Simulation summary

Formula, Symmetry, Case, Method, Result, experimental value
hexagonal Ni2In, -, compare: mixture, RPBE, GGA-RPBE atomic volume 14.59 Å³/atom; RPBE formation energy -0.001 eV/atom, volume 12.97 Å³/atom (diffraction)
triclinic KGdMo2O8, -, -, r2SCAN+U, shear modulus 28 GPa; E-modulus 70 GPa, -
CuGa2AsTe2, I-4m2, -, hybrid DFT (HSE06), calculated Eg (direct) 0.87 eV; calculated SOC-corrected band gap 0.67 eV, -
HgCd3Te4, P-43m, -, DD-r2SCANH with spin-orbit coupling, energy by which the lowest direct gap exceeds the band gap with the DD-r2SCANH functional 0.00 eV, -
Al3Se2S2, C2/m, -, "r2SCAN+rVV10, with faces that a learned potential relaxed and DFT didn't", energy of formation of a 5 nm nanocrystal based on surface slabs optimised with an ML potential instead of DFT -0.884 eV/atom, -
BaPtSi, P213, -, r2SCAN+rVV10, calculated band-gap energy 0.00 eV, -
InAsSe, Pnma, -, vdW-DF3-opt2, volume per atom 26.6 Å³/atom, -
Ba2LaTaO6, C2/m, (11-1) surface, DFT (r2SCAN), energy change upon CO adsorption on a metal or metalloid ion -0.40 eV, -
Zn5Se4S, I-4, -, r2SCAN+rVV10, ρ_calc 5.15 g/cm3; signed distance to the hull of all other phases (positive above) 3 meV atom⁻¹; E_coh per atom 3.08 eV/atom, -
Fe2Co5Ge, Pbam, -, DFT (r2SCAN), formation energy E_f of the most favorable swap defect between two different elements -0.05 eV, -
AcMgAgP2, P3m1, -, hybrid DFT (HSE06), calculated band-gap energy 1.37 eV, -
(110) Sc2CoIn surface, Fm-3m, -, DFT (r2SCAN), "molecular H2O adsorption energy (DFT, r2SCAN) -1.17 eV", -